{"formula": "Sc5Co6Al", "sg": "Cmmm, #65", "xc": "r2SCAN meta-GGA", "atomic volume [Å³/atom]": 15}
{"formula": "CuPtTaO6", "sg": "P42nm", "xc": "r2SCAN+U", "theoretical band gap with SOC [eV]": 0.00}
{"formula": "Fr2Hg3Sn2S8", "sg": "P-1, #2", "case": "119Sn Mössbauer parameters", "xc": "r2SCAN+rVV10", "δ_IS (Sn, rel. to CaSnO3 or SnO2) [mm/s]": 1.34, "nuclear quadrupole splitting of Sn [mm/s]": -0.42, "electric field gradient (EFG) V_zz at tin nuclei [×10²¹ V/m²]": 4.58, "η_Q(Sn)": 0.83}
{"formula": "Tl3AgTe2", "sg": "P21/c, #14", "xc": "r2SCAN+rVV10", "atomic volume [Å³/atom]": 31, "experiment": "volume = 30.15 Å³/atom (diffraction)"}